DFT results

| Crystal | Symmetry | System | Functional | Result | lab value |
|---|---|---|---|---|---|
| GaS | - | 2D sheet | SCAN | VBM depth below vacuum 6.55 eV | - |
| Cl2CsI | R-3m, No. 166 | - | DFT-LDA | enthalpy of formation -1.62 eV per atom | formation enthalpy = -511 kJ/mol (powder, reaction calorimetry with aqueous silver nitrate) |
| awaruite (FeNi3) | - | - | DFT (PBE) | near-Fermi-level density of states (DOS, window half-width ≈ 0.2 eV) 0.772 states/eV per atom; average band velocity magnitude at E_F 2.851 10⁵ m/s; spin polarization near the Fermi level -60.17 %; largest on-site spin moment 2.895 Bohr magnetons | ordered moment = 2.99 μB (Cu3Au type, for Fe, ordered state) |
| CdH4O4Zn | P2/m, No. 10 | 2D sheet, 1L | DFT-LDA | calculated E_g 2.19 eV | - |